DFT results

hexagonal NbFeIr6 (space group P-6m2) by HSE06 (remark: not the ground state) => volume 14 Å³/atom
hexagonal Y3Sc3RhSi2 (space group P-62m) by GGA-PBEsol (remark: without LO-TO splitting) => highest zone-center phonon 261 cm-1
trigonal AlB2P3 (space group P3m1), external pressure of 5 GPa by GGA-PBEsol (remark: doubtful) => resistivity at 300 K 98 μΩ cm
tetragonal MgZr2Ga (space group P4/mmm) by HSE06 => formation energy -0.3 eV/atom
triclinic ruthenium tetraphosphide by HSE06 => volume 15 Å³/atom [observed: volume 15.44 Å³/atom (diffraction)]
tetragonal LiAu2SbS4 (space group I-4), at the lattice parameters of LiAg2SbS4 by PET-OMat-S (machine-learned potential) (remark: without LO-TO splitting) => highest zone-center phonon 315 cm-1
NaAgSe (space group F-43m) by GGA-PBEsol => lowest optical phonon at the zone centre (negative if imaginary) 85.33 cm⁻¹
beta-cristobalite silicon(IV) oxide (space group I-42d), strained +4.5% in shear between [110] and [001] by GGA-PBEsol => calculated band gap 5.8 eV [observed: unstrained SiO2 (phase not stated): band gap 8.6 eV (bulk)]
orthorhombic HfSn3Zr4N2 (space group Fmmm) by MS-B86bl => volume 19 Å³/atom
ZnPd5Al4 (space group P4/mmm), on the lattice of MgPd5Al4 by r²SCAN => resistivity at 300 K 10 μΩ cm
orthorhombic ordered PbSe0.5Te0.5 (space group Pmm2) by HSE06 => volume 33 Å³/atom
La4Cu3Ge (space group Pmm2), +2.4% biaxial strain in the (001) plane by HISS => density of states within about 0.2 eV of the Fermi level 0.843 states/eV per atom
Mg3CdRh4Ge2 (space group Cm) by WC (remark: doubtful: it includes the strain energy of another functional's geometry) => formation energy -0.4 eV/atom
orthorhombic Ba2AlAu (space group Amm2) by HSE06 => formation energy -0.4 eV/atom
trigonal Ca2Ga2Se5 (space group P-3m1) by r2SCAN+D3(BJ) => formation energy -1.4 eV/atom
orthorhombic V3Al4 (space group Immm) by r2SCAN+D3(BJ)-ATM => density of states within about 0.2 eV of the Fermi level 0.730 states/eV per atom